First-principles data

formula  symmetry  system  method  remark  result  experimental value
Sr2H2BrCl  P4mm  -  PBE  -  atomic volume 21.3 Å³/atom  -
Au2AgSn  P-6m2  Al substituting for Sn, 1 in 8  LDA  -  ΔE_sub -0.33 eV  -
KY2AgO4  C2/m  -  HSE06@PBE  -  calculated bandgap energy 3.63 eV  -
gamma-tellurium dioxide  P212121  (001) facet, 13.2 Å thin film  HSE06@PBE  -  calculated lowest direct bandgap 4.249 eV  bulk TeO2 (alpha-TeO2 (paratellurite), P41212): smallest direct gap 3.79 eV (powder, diffuse reflectance spectroscopy)
boron phosphide (BP)  P-6m2  2D sheet, 3 monolayers  LDA  -  EA 4.77 eV  -
tetragonal titanium hydride  -  neutral titanium vacancy, +1.6% biaxial strain in the (001) plane, 24-atom supercell  PBEsol  -  average outward relaxation of the first-neighbor shell around the defect -0.010 Å; largest host-atom relaxation distance 0.023 Å  -
HfGe3O8  P2/m  -  LDA  doubtful: it includes the strain energy of another functional's geometry  formation energy -2.48 eV per atom  -
rutile-type vanadium(II) fluoride  -  (001) facet, 8.1 Å thin film  PBEsol  -  mean nearest-neighbor separation 2.010 Å; film thickness measured between the outermost atomic centers 6.306 Å; shortest interatomic distance 1.986 Å  -
ordered Pb2SnSe0.5S0.5Te2  Cm  -  PBEsol  -  formation energy -0.37 eV per atom  -
trigonal Te  P3121  (0001) surface, 4.0 Å film  PBEsol+SOC  -  workfunction 4.24 eV  Te (P3121): work function 4.95 eV
Pb2P2S7  C2  (001) surface, 14.6 Å film  PBEsol  -  EA 4.13 eV  -
Sc4InAlBN7  Cm  -  PBE  -  average distance d_avg from Al to the 6 nearest atoms 2.128 Å; average distance d_avg from B to the 6 nearest atoms 2.087 Å  -
chromatite (calcium chromate)  -  -  PBE  -  calculated lowest direct bandgap 2.236 eV  -
ordered Hf0.5Ti0.5S2  C2/c  2D sheet, 1 monolayer  r2SCAN+D3(BJ)  -  calculated lowest direct bandgap 0.851 eV  -
ordered Si0.5Ge0.5  P1  neutral silicon vacancy (site 4 of 5), 30-site supercell, μ_Ge at the Ge-rich limit  LDA  doubtful: it includes the strain energy of another functional's geometry  ΔEf 2.71 eV  -
In5NP3As  Imm2  -  PET-OMat-S (machine-learned potential)  -  atomic volume 24.6 Å³/atom  -
ScInN2  R-3m  -  PBEsol  -  calculated lowest direct bandgap 2.553 eV  -
GeSiO4  Cmmm  neutral O vacancy (next to 1 Ge and 2 Si), under +1.6% of biaxial strain in the (001) plane ({001} on the underlying tetragonal axes), 24-atom cell, from the pure elements  PBE  -  ΔEf 4.30 eV  -
anatase TiO2  I41/amd  -  PBE  -  elastic modulus C44 48.11 GPa; Voigt-Reuss-Hill Poisson ratio ν_VRH 0.360; polycrystalline longitudinal elastic wave velocity vl 8.207 km s⁻¹; aggregate shear-wave velocity VS 3.837 km s⁻¹; Debye temperature from elastic constants 567.0 K  TiO2 (P42/mnm): Poisson's ratio 0.276 (Hill average of measured elastic constants); TiO2 (phase not stated): Debye temperature 758 K (approximate); TiO2 (rutile, P42/mnm): longitudinal speed of sound 9400 m/s (average value), transverse speed of sound 5.04 km/s (isotropic polycrystalline average)
rock-salt tin monosulfide  Fm-3m  -  LDA  -  atomic volume 23.0 Å³/atom  volume 24.39 Å³/atom (diffraction)
aluminum nitride (AlN)  F-43m  -  PBEsol  -  atomic volume 10.5 Å³/atom  AlN (P63mc): volume 10.43 Å³/atom (diffraction)
Bi4Sb3AsSe6Te6  Pm  -  PET-OMat-S+D3(BJ) (machine-learned potential)  -  compression modulus 35 GPa  -
GeSi2N4  P21/m  -  PBE  -  calculated bandgap energy 3.96 eV  -
FeNiB2  Amm2  -  PBE  -  length of lattice vector a 2.995 Å; b-axis lattice constant 2.914 Å; unit-cell parameter c 7.348 Å; theoretical density 7.052 g/cc; mean nearest-neighbor separation 1.963 Å; shortest interatomic distance 1.819 Å  -
PbAs2O6  P-31m  (11-20) facet, 5.0 Å thin film  PBE  -  ionisation energy 6.83 eV  -
GaSn  I-4m2  (100) facet, 8.3 Å thin film  PBE  -  workfunction 3.96 eV  -
Sn4S5Se3  P1  P substituting for S (site 5 of 5), 1 in 10  MACE-MPA-0+D3(BJ) (machine-learned potential)  -  ΔE_sub 1.88 eV  -
cinnabar cadmium telluride  -  (10-10) facet, 9.1 Å thin film  PBEsol  -  ionisation energy 5.01 eV  CdTe (F-43m): ionisation energy 5.8 eV
ordered SbAsSe1.5Te1.5  Cm  phosphorus incorporated on the selenium sublattice (site 1 of 3), 1 of 9 replaced  PBE+D3  doubtful: it includes the strain energy of another functional's geometry  ΔE_sub 1.11 eV  -
ZrMoS4  P-6m2  iodine incorporated on the sulfur sublattice (next to 3 Zr), biaxial ε∥ = -1.6% on (0001), doping level 1/16  PBEsol  -  density of states within about 0.4 eV of the Fermi energy 0.244 states/eV per atom  -
Co2NiSi6  P-3m1  -  r2SCAN  -  atomic volume 12.6 Å³/atom  -
Au2CuSn3  R-3c  In substituting for Au, 25% In  PBE  -  density of states within about 0.4 eV of the Fermi energy 0.382 states/eV per atom  -